DFT results

Li3Sc(BO3)2 (C2) / GGA-PBEsol / total magnetic moment per atom: 0.00 μB/atom
Sr2Cu2O5 (Pbam) / r²SCAN / −ε1/ε2 at 633 nm: 0.00 / reflectivity at 633 nm: 42 % / T_vis (daylight, 10 nm thick film): 44 % / ΔR between polarizations at 633 nm: 14 points / average interband ε2 from 800 to 2500 nm: 17.8 / mean absorption cross section per unit volume of a small sphere in water at wavelengths from 700 to 1350 nm: 9.2 μm² per μm³
PbBi2Po4 (R-3m) / r2SCAN+rVV10 / V/N: 37.2 Å^3/atom
SrS4O13 (P1) / r2SCAN+rVV10 / ρ_calc: 2.75 g/cm3 / energy relative to competing phases: 37 meV per atom / atomization energy per atom: 4.46 eV atom⁻¹
Na2SrSnSe4 (Fmm2) / G0W0 with the Bethe-Salpeter equation (from r2SCAN) (remark: estimated for the indirect exciton, with the direct one at 3.04 eV) / computed optical bandgap at the G0W0/BSE level: 2.69 eV
pilsenite (Bi4Te3) (R-3m) / r2SCAN, with a core hole / average Te 3d5/2 core-electron binding energy (CEBE) in the core-hole approach: 572.95 eV / site-to-site spread in Te 3d5/2 binding energy (max − min): 0.15 eV
Rh3Te4 (C2/m) / GGA-PBEsol / PBEsol temperature derivative of pressure at constant volume and 300 K: 2.66 MPa/K / absolute value of the average CLTE at 300 K, calculated with PBEsol: 8.8 ppm/°C
NaMnO4 (001) surface (I41/a) / HSE06, with the vacuum from r2SCAN / ionisation potential at the HSE06 level: 8.86 eV / electron affinity (EA) from the HSE06 hybrid functional: 6.09 eV
ZrBr (R-3m), wavelength: 633, thickness: 10 / r2SCAN+rVV10 / −ε1/ε2 at 633 nm: 0.00 / hyperbolic bandwidth: 0.00 eV
Cs2AgGaF6 (P-3m1) / r2SCAN+rVV10 / maximum zone-center phonon frequency without the nonanalytic correction: 563 1/cm / Raman scattering efficiency of the strongest peak above 50 cm⁻¹: 13.9 10⁻⁹ per cm and steradian / Raman efficiency summed over all non-longitudinal modes above 50 cm⁻¹: 45.1 10⁻⁹ per cm and steradian / fraction of the total integrated Raman intensity in the strongest peak: 31 %
Na2W4O13 (C2) / r²SCAN / εs: 16.9; vs experiment: Na2W4O13 (P-1): static permittivity = 11.2 (ceramic, microwave frequency)
VSbO4 (Cc) / r2SCAN, of the electrons alone, at long wavelengths / optical anisotropy Δn: 0.441 / refractive index: 2.632
SrSi(PO4)2 (P-3) / r²SCAN / ΔEf: -2.80 eV atom⁻¹
YAl2C2 (P63/mmc) / r²SCAN / ρ_calc: 4.30 g/cm3 / atomization energy per atom: 5.74 eV atom⁻¹
La3Ga (Pm-3m) / GGA-PBEsol / ρ_calc: 7.15 g/cm3 / D(EF): 1.34 per eV per atom
LiNiRuGe (Pnma) / r²SCAN / root-mean-square Fermi speed ⟨v_F²⟩^(1/2): 5.09 10⁵ m/s / maximum-to-minimum plasma frequency ratio: 1.11
Li5HgBi (R3m), wavelength: 555, thickness: 10 / r²SCAN / CIELAB yellow-blue coordinate b*: -4 / chroma: 9 / flat-surface absorptance averaged over the solar spectrum: 49 % / T_vis (daylight, 10 nm thick film): 32 % / hyperbolic bandwidth: 0.25 eV / ΔR between polarizations at 555 nm: 33 points
Na7Pd4As (P3m1) / r²SCAN / ΔEf: -0.20 eV atom⁻¹
Pd5HgAs (P4/mmm) / r²SCAN / ΔEf: -0.33 eV atom⁻¹
Nb3AsSe3 (P63/m) / r2SCAN+rVV10 / ΔEf: -0.97 eV atom⁻¹
KAsF6 (P-1) / r2SCAN+rVV10 / total magnetic moment per atom: 0.00 μB/atom
NaHoIn6 (Fm-3m) / a learned potential, Reuss's bound at 300 K, on a structure that the potential relaxed and DFT didn't / bulk modulus in the Reuss approximation at 300 K computed with a machine-learned force field: 44.5 GPa
PdSe2 (Pnnm) / r²SCAN / V/N: 20.8 Å^3/atom; vs experiment: PdSe2 (Pbca): volume = 21.20 Å³/atom (diffraction)
KGeTaO5 (C2/c) / r²SCAN / V/N: 13.7 Å^3/atom; vs experiment: KGeTaO5 (Pna21): volume = 15.31 Å³/atom (diffraction)